Computed values

r²SCAN+D3(BJ) predicts that a sheet of RhNi3Se8 (space group P-3m1) (2 layers) has a density of states within about 0.2 eV of the Fermi energy of 0.298 states/eV per atom. r²SCAN predicts that neutral Si on the C site (Si_C) in Ge10Si5C (space group Pm, #6) (supercell size: 64 atoms) has a mean radial shift ⟨Δr⟩ of the defect's first neighbours (negative if inward) of 0.324 angstrom and a greatest distance moved by any host atom of 0.360 angstrom. r²SCAN predicts that a film, in (100) orientation, of Zr3Ta2C5 (approximately 14 Å thick, {211} in cubic notation, with chromium replacing the outermost tantalum) has a density of states within about 0.2 eV of the Fermi energy of 0.284 states/eV per atom, a near-EF spin polarization of -4.86 % and a max. atomic spin moment ms of 2.405 μB. DFT-LDA predicts that a neutral vacant Sc site (Va_Sc) (site 2 of 2) in Sc3GaAl2N6 (space group P-3m1, #164) (supercell size: 48 atoms, reference: pure elements) (remark: doubtful: it includes the strain energy of another functional's geometry) has a defect formation enthalpy ΔHf of 9.79 eV. GGA-PBEsol predicts that a neutral vacant Mo site (Va_Mo) in Fr2MoCl6 (space group Fm-3m, #225) (supercell size: 36 atoms) has a density of states within about 0.4 eV of the Fermi energy of 0.759 states/eV per atom, a near-EF spin polarization of 36.45 %, a total magnetization of the cell of 2.015 μB and a max. atomic spin moment ms of 0.561 μB. HSE predicts that Sc substituting for Gd (Sc_Gd) (site 1 of 3) in monoclinic gadolinium(III) oxide (x_Sc = 16.7%) has a theoretical largest energy gap near the Fermi level of 5.071 eV, a theoretical E_LUMO − E_HOMO of 5.071 eV, a total magnetization of the cell of 35 μB and a max. atomic spin moment ms of 6.932 μB. In experiments on Gd2O3 (C2/m), the optical gap is 5.1 eV (roughly, at an unstated temperature, by electron energy-loss spectroscopy, on a thinned polycrystal). GGA-PBEsol gives Fe6Co4PtNi (space group P4mm, #99) a density of states within about 0.4 eV of the Fermi energy of 0.936 states/eV per atom, a near-EF spin polarization of -62.67 %, a Hill shear modulus of 78.96 GPa, an E_Hill of 211.1 GPa, an elastic stiffness constant C11 of 285.4 GPa and an elastic stiffness constant C12 of 153.8 GPa. mBEEF predicts that the (11-20) surface of HfTiN2 (space group P63/mmc) (4.6 Å film) has an E_vac − EF of 3.38 eV. DFT-LDA gives neutral C at an interstitial site (C_i) in CaBi (space group P4/mmm, #123) (32-atom supercell, Bi-rich conditions) (remark: doubtful: it includes the strain energy of another functional's geometry) a defect formation enthalpy ΔHf of 3.05 eV. r²SCAN gives ordered SrSi0.5Ge0.5F (space group Cm, #8) (remark: doubtful) an electron effective mass of 0.30 m0. GGA-PBEsol predicts that Ba5Bi2O2 (space group C2/m, #12) has an electron effective mass of 0.66 m0. r²SCAN+rVV10 gives an atomically thin sheet of InCrS3 (space group Cmc21, #36) (1-layer slab) a mean nearest-neighbor separation of 2.431 angstrom, a height difference Δz between the highest and lowest atoms of 6.532 angstrom, a lattice parameter a of 3.722 angstrom and a lattice constant b of 6.159 angstrom. GGA-PBEsol gives Mg2Cd4S4TeSe (space group Cm, #8) a cell volume per atom of 26.1 Å^3/atom. r²SCAN predicts that PbBrI (0 1 0) (space group Pnma, #62) (film thickness 11.2 Å) has a valence band maximum below the vacuum level of 6.79 eV. WC predicts that Tl2TeCl2Br4 (space group C2/m, #12) has a theoretical band gap of 2.23 eV. HSEsol gives CoCu7 (space group P21/m, #11) a theoretical band gap of 0.00 eV. r²SCAN predicts that Ba2AuSb (space group P4/mmm, #123) has a density of states within about 0.4 eV of the Fermi energy of 0.322 states/eV per atom. vdW-DF2 predicts that GaGeSb (space group P-3m1) has a density of states within about 0.4 eV of the Fermi energy of 0.189 states/eV per atom. r²SCAN gives Sr3Cu2Sn4 (1 1 0) (space group C2/m, #12) (film thickness 8.5 Å) a density of states within about 0.2 eV of the Fermi energy of 0.616 states/eV per atom. HSE03 gives Sc6Ge2PS3 (space group C2/m, #12) a density of states within about 0.4 eV of the Fermi energy of 0.196 states/eV per atom. r²SCAN gives In2Ga5P2As5 (space group Imm2) a lattice parameter a of 4.041 angstrom, a lattice constant b of 4.050 angstrom and a c lattice constant of 40.29 angstrom. HSEsol predicts that Cu substituting for Ag (Cu_Ag) in Ti4AgC3 (space group P63/mmc, #194) (x_Cu = 25%) has a density of states within about 0.4 eV of the Fermi energy of 0.329 states/eV per atom. r²SCAN gives a neutral native Te interstitial (Te_i) in La8PtAs3Te4 (space group R-3m, #166) (supercell size: 32 atoms) a greatest distance moved by any host atom of 2.769 angstrom. HISS predicts that Y2Sc2O (space group P4/mmm, #123) has a density of states within about 0.4 eV of the Fermi energy of 0.651 states/eV per atom. r²SCAN+D3(BJ)-ATM gives SrLaO4 (0 1 0) (space group Cm, #8) (film thickness 6.1 Å) an E_vac − EF of 4.37 eV. HSE gives neutral Zr on the Ag site (Zr_Ag) in Zr5Ag (space group P4/mmm, #123) (supercell size: 24 atoms) a density of states within about 0.4 eV of the Fermi energy of 0.987 states/eV per atom. HSEsol gives SrY4Se5 (1 0 0) (space group C2/m, #12) (film thickness 11.8 Å) (remark: doubtful: it includes the strain energy of another functional's geometry) a γ_surf of 0.98 J/m². OFR2 gives YbPd3 (space group Pm-3m) a cell volume per atom of 16.0 Å^3/atom. In experiments on it, the volume is 16.44 Å³/atom (diffraction). r²SCAN+rVV10 predicts that BaFeRhAs2 (1 0 0) (space group I-4m2, #119) (film thickness 4.0 Å) (remark: doubtful) has a density of states within about 0.2 eV of the Fermi energy of 0.588 states/eV per atom and a near-EF spin polarization of -36.12 %. DFT-LDA gives BaMg3 (10-11) (space group P63/mmc, #194) (film thickness 8.2 Å) (remark: doubtful: it includes the strain energy of another functional's geometry) a γ_surf of 0.48 J/m². BEEF-vdW predicts that the (110) surface of AgAuPdSn (space group F-43m) (9.2 Å film) (remark: doubtful) has a density of states within about 0.2 eV of the Fermi energy of 0.325 states/eV per atom. BEEF-vdW predicts that Mg7Sn (1 0 0) (space group I4/mmm, #139) (film thickness 6.7 Å) has a theoretical band gap of 0.00 eV.